First-principles data

Compound, Space group, Case, measured, Method, Remark, Result
Sr2Ag2AsSb, P-6m2, -, -, PET-MAD-S 1.6 (machine-learned potential), -, V/N 26.8 Å3/atom
Ga2AlSb3, C2/m, "+2% biaxial strain in the (001) plane, other dimensions held", -, r2SCAN, -, average nearest-neighbor distance 2.907 Å; shortest Sb nearest-neighbour distance 2.907 Å; longest center-to-vertex distance in the Sb coordination polyhedron 3.238 Å
VSnSe4, P-3m1, -, -, LDA (VWN), -, magnetic moment 0.18 Bohr magnetons per atom
K2CuAs, Cmcm, -, -, r2SCAN, -, computed bandgap 1.39 eV
AuO2, Fd-3m, -, -, PET-OMat-S (machine-learned potential), -, lowest optical phonon frequency at Γ (imaginary shown as negative) -335.5 cm^-1
GaAl2N3, P-3m1, -, -, PBEsol, -, a 2.903 Å; c lattice constant 7.116 Å; ρ_calc 5.296 g/cm^3; average nearest-neighbor distance 2.042 Å; shortest Ga nearest-neighbour distance 2.090 Å; longest center-to-vertex distance in the Ga coordination polyhedron 2.090 Å
MnBiSbS4, -, 2D sheet, -, LAK, -, highest spin moment of any atom 4.394 μ_B
Si2CGe, P3m1, -, -, PBE, -, DOS within ~0.4 eV of E_F 0.189 states/eV per atom
trigonal Te, -, +1.6% axial strain in the [1-100] direction, -, revPBE, doubtful: the differences between the cells may be largely numerical noise or rounding, lowest optical phonon frequency at Γ (imaginary shown as negative) 83.90 cm^-1
Cs2LiVS4, Fddd, -, volume 29.98 Å³/atom (diffraction), r2SCAN, -, V/N 31.3 Å3/atom
KHF2, I4/mcm, "+2.4% biaxial strain in the (110) plane, other dimensions held", -, PBE, -, energy difference ΔE with respect to the unstrained lattice 3.118 meV atom⁻¹; mean in-plane normal stress in the tension-positive convention 1.396 GPa
GeSi3O8, P2/m, -1.2% axial strain in the [100] direction, -, PET-OMat-S (machine-learned potential), -, V/N 8.4 Å3/atom
CdNi3O4, Pm-3m, +1% axial strain along [111] at fixed cross-section, -, CHGNet 0.3.0 (machine-learned potential), -, energy difference ΔE with respect to the unstrained lattice 0.860 meV atom⁻¹; uniaxial stress (tension positive) 2.653 GPa
wurtzite CdS, P63mc, under 2 GPa, CdS (P63mc) at ambient pressure: volume 25.12 Å³/atom (diffraction), rev-vdW-DF2, -, V/N 25.3 Å3/atom
NiCu2, I4/mmm, under biaxial strain of +1.6% in the (001) plane, -, PBE, doubtful, DOS within ~0.2 eV of E_F 0.666 states/eV per atom
ReMoWSe9, P3m1, -, -, PET-MAD-S 1.6 (machine-learned potential), -, V/N 30.8 Å3/atom